* NbNa3O4 (space group C2/m): r²SCAN volume 12.1 Å³ per atom [expt.: volume = 12.16 Å³/atom (20 K, diffraction)]
* Mo2BiAgO8 (space group I-4m2), conduction-band electrons: r2SCAN + spin-orbit coupling thermoelectric power at 900 K and a carrier density of 1e+18 cm⁻³ -759 μV K⁻¹, thermoelectric power at 900 K and a carrier density of 1e+19 cm⁻³ -561 μV K⁻¹, thermoelectric power at 900 K and a carrier density of 1e+20 cm⁻³ -363 μV K⁻¹, thermoelectric power at 900 K and a carrier density of 1e+21 cm⁻³ -167 μV K⁻¹
* AgPN2 (space group I-42d), at 600 K: r²SCAN median mean free path of heat-carrying phonons 41 nm, median heat-carrier speed 3.3 km/s, median heat-carrier lifetime 15 ps
* CrPt3O8 (space group P63mc): r²SCAN pressure shift rate of the highest-frequency vibrational mode 3.0 cm-1/GPa, −∂ln ν/∂ln V for the topmost phonon mode 0.64, minimum phonon Gruneisen parameter with a low-frequency cutoff of 50 cm-1 -0.21, modulus of volume elasticity 136 GPa